Calculated properties

PBE0@PBE predicts that SiO2 (P21) has a calculated lowest direct band-gap energy E_dir of 8.059 eV. Experiment gives SiO2 (P42/mnm) an optical gap of 8.75 eV (single crystal, 290 K, optical absorption threshold).
PBE+D3(BJ) predicts that a sheet of Zr3HfSe8 (Pmm2) (1 layer) has a calculated lowest direct band-gap energy E_dir of 0.982 eV.